Calculated properties

Crystal & Symmetry & System & Theory & Volume [Å³ per atom] & experimental value \\
\hline
NiCoSi4 & R-3m, No. 166 & - & DFT (PBE) & 13.0 & - \\
V3Ga3N8 & P-6, No. 174 & biaxially strained by +2% in the (0001) plane & DFT (PBEsol) & 13.2 & - \\
Ge5C & P3m1, No. 156 & - & SCAN & 19.4 & - \\
TaCrC2 & P4/mmm, No. 123 & - & rSCAN & 10.3 & - \\
BaS & P6_3/mmc, No. 194 & NiAs-type starting geometry & PET-MAD-S 1.6+D3(BJ) (machine-learned potential) & 32.7 & BaS (Fm-3m): volume 32.58 Å³/atom (diffraction) \\
IrRu6 & P-3m1, No. 164 & biaxially strained by -0.8% in the (10-10) plane & SevenNet-0 (machine-learned potential) & 14.0 & - \\
Sc5ZrN6 & C2/m, No. 12 & - & PET-OMat-S (machine-learned potential) & 11.6 & - \\
HTiS2 & Cmcm, No. 63 & - & PET-OMat-S (machine-learned potential) & 15.3 & - \\
SnSiGe2 & P-4m2, No. 115 & uniaxially strained by -1% along [100] & PET-MAD-S 1.6 (machine-learned potential) & 24.7 & - \\
PtRu3 & Imm2, No. 44 & - & DFT (r2SCAN) & 14.0 & - \\
Zr2HfO6 & Immm, No. 71 & pressure: 8 GPa & PET-OMat-S (machine-learned potential) & 10.7 & - \\
Al3GaN4 & Cm, No. 8 & biaxially strained by -1% in the (001) plane & PET-OMAD-S (machine-learned potential) & 10.6 & - \\